Computed values

At the r²SCAN+rVV10 level, Rb2Cu2CdCl6 (rubidium copper cadmium chloride) (C2/m) shows a calculated band gap of 1.40 eV.
At the hybrid DFT (HSE06) level, Sc3SBr7 (P3m1) shows a calculated band gap of 3.64 eV.
According to hybrid DFT (HSE06), Rb2CrCl4 (rubidium chromium chloride) (I4/mmm) has a calculated band gap of 0.72 eV.
According to DFT (r2SCAN), Cu3SnF8 (copper tin fluoride) (C222) has a calculated band gap of 0.00 eV.
At the hybrid DFT (HSE06) level, BaCu4TiO(PO4)4 (P4212) shows a calculated band gap of 4.22 eV.
According to hybrid DFT (HSE06), Na3Ce2YSe6 (sodium cerium yttrium selenide) (C2/m) has a calculated band gap of 2.86 eV.
According to hybrid DFT (HSE06), CuCo2P2O8 (P-1) has a calculated band gap of 3.39 eV.
At the DFT (r2SCAN) level, Lu2Ni3Si5 (lutetium nickel silicide) (Ibam) shows a calculated band gap of 0.00 eV.
At the DFT (r2SCAN) level, La3Pt2In3 (P-62m) shows a calculated band gap of 0.00 eV.
According to hybrid DFT (HSE06), Cs2PuO4H2 (P-1) has a calculated band gap of 2.97 eV.
At the hybrid DFT (HSE06) level, Rb2ZnO2 (rubidium zinc oxide) (P21/c) shows a calculated band gap of 2.95 eV.
According to hybrid DFT (HSE06), La2Sb2TeS (P4mm) has a calculated band gap of 0.00 eV.
According to hybrid DFT (HSE06), Cs2PbZn2Te4 (cesium lead zinc telluride) (C2/m) has a calculated band gap of 1.40 eV.
At the hybrid DFT (HSE06) level, RbTiTe2 (rubidium titanium telluride) (C2/c) shows a calculated band gap of 1.91 eV.
According to DFT (r2SCAN), H-Ta3LiO8 (Pmma) has a calculated band gap of 2.93 eV.
At the hybrid DFT (HSE06) level, WNa2O2F4 (Pbcn) shows a calculated band gap of 5.84 eV.
According to DFT (r2SCAN), K2Cu4Sc4S9 (potassium copper scandium sulfide) (C2/m) has a calculated band gap of 0.84 eV.
According to hybrid DFT (HSE06), Ca2O2H2IBr (Cm) has a calculated band gap of 4.88 eV.
According to hybrid DFT (HSE06), Mg2PtGe (P21/m) has a calculated band gap of 0.00 eV.
At the hybrid DFT (HSE06) level, chalcopyrite GaAgSe2 shows a calculated band gap of 1.44 eV. Experimentally, it has a band gap of 1.83 eV.
According to hybrid DFT (HSE06), Y2Pa2Se7 (yttrium protactinium selenide) (Imm2) has a calculated band gap of 0.46 eV.
According to r²SCAN+rVV10, NpHCl6 (P-1) has a calculated band gap of 1.29 eV.
At the r²SCAN+rVV10 level, K3SmTb2Te6 (potassium samarium terbium telluride) (C2/m) (remark: 4f levels left out) shows a calculated band gap of 1.52 eV.
At the r²SCAN+U+rVV10 level, TlFe2AuCl8 (thallium iron gold chloride) (P-1) shows a calculated band gap of 2.00 eV.
According to hybrid DFT (HSE06), BaMg2F7 (Cmmm) has a calculated band gap of 1.84 eV.
According to hybrid DFT (HSE06), Sr3Ga2P4 (strontium gallium phosphide) (C2/c) has a calculated band gap of 1.78 eV.
According to r²SCAN+rVV10, Au5Sb4 (gold antimonide) (I4/m) has a calculated band gap of 0.00 eV.
At the hybrid DFT (HSE06) level, CsBiCdCl6 (P312) shows a calculated band gap of 5.06 eV.
At the hybrid DFT (HSE06) level, 87R-SiC shows a calculated band gap of 2.88 eV. In experiments on SiC (hexagonal, P63mc), the band gap is 2.86 eV (single crystal, 300 K, indirect, optical absorption).
According to hybrid DFT (HSE06), CsHgAlF6 (cesium mercury aluminum fluoride) (Imma) has a calculated band gap of 4.58 eV.
At the r²SCAN+rVV10 level, CaO2Cl2 (C2/m) shows a calculated band gap of 3.16 eV.
At the hybrid DFT (HSE06) level, RbBiSe2O8 (R-3) shows a calculated band gap of 4.80 eV.